Simulation summary

Within PBEsol, GaYO3 in #12 is found to have a mean electron mass of 0.39 m_e. Pd3P2S8 in P-3m1 (+3% uniaxial strain along [1-100], other dimensions held) was studied in PBE+D3(BJ), where its mean distance to the nearest neighbour equals 2.113 Å, its shortest distance from P to its first shell of neighbours equals 1.916 Å and its longest distance from P to its first shell of neighbours equals 2.127 Å. SnSi2Ge3 in #156 was studied in revPBE (remark: doubtful), where its shear modulus (Hill average) equals 32.25 GPa, its Young's modulus (Hill average) equals 81.68 GPa, its elastic constant C11 equals 98.76 GPa, its elastic constant C12 equals 48.28 GPa, its elastic constant C13 equals 24.24 GPa and its elastic constant C33 equals 133.9 GPa. Within PBEsol, calcite-type GaBO3 in R-3c (-2.4% biaxial strain in the (0001) plane) (remark: doubtful) is found to have a hole mass (harmonic mean over directions) of 1.693 m_e. Al2GaSc2N5 in #166 was studied in PET-MAD-S 1.6+D3(BJ) (machine-learned potential), where its lowest optical phonon at the zone centre (negative if imaginary) equals 113.9 cm⁻¹. InB5N4As2 in #8 (on the lattice of InB5N4P2) was studied in rev-vdW-DF2, where its density of states within about 0.4 eV of the Fermi level equals 0.247 states/eV per atom. Measurements on MoSe1.5Te0.5 (alloy, P63/mmc) find an optical gap of 1.42 eV (1 layer, photoluminescence peak). ordered MoSe1.5Te0.5 in #156 was studied in GW (G0W0@PBE) (remark: doubtful), where its calculated band gap equals 0.78 eV. Within PBEsol, GeBiSbTe4 in #160 (+1% biaxial strain in the (0001) plane) is found to have an energy relative to the unstrained cell of 1.263 meV/atom and a mean in-plane stress, positive in tension of 0.666 GPa. Within PET-OMat-S (machine-learned potential), ordered PbS0.2Se0.8 in #71 is found to have a volume of 29.4 Å³/atom. Within revPBE+D3(BJ), tellurium-I (+1.5% biaxial strain in the (10-10) plane) is found to have a lowest optical phonon at the zone centre (negative if imaginary) of 74.77 cm⁻¹. half-Heusler BiNiLu (-0.5% biaxial strain in the (001) plane) was studied in PBE, where its volume equals 21.9 Å³/atom. NaLi2F3 in Immm (at 1.5 GPa) was studied in HSE06@PBE, where its calculated band gap equals 9.96 eV. inverse spinel magnesium gallate in #74 was studied in vdW-DF, where its energy of formation equals -2.23 eV/atom. Ga3Ni2PtZr3 in #190 was studied in PBE, where its net moment equals 0.00 μB/atom. Within PET-OMAD-S (machine-learned potential), Zn2Cd2S3Se in #156 (-1.5% biaxial strain in the (0001) plane) is found to have a volume of 22.3 Å³/atom. TmN (thulium nitride) in #225 (+3.6% shear strain between [001] and [110]) was studied in PBE, where its density of states within about 0.2 eV of the Fermi level equals 3.514 states/eV per atom, its mean Fermi velocity equals 0.723 10⁵ m/s, its spin polarisation near the Fermi level equals -92.88 %, its largest spin moment on one atom equals 1.713 μB, its energy relative to the unstrained cell equals 6.404 meV/atom and its shear stress equals 4.020 GPa.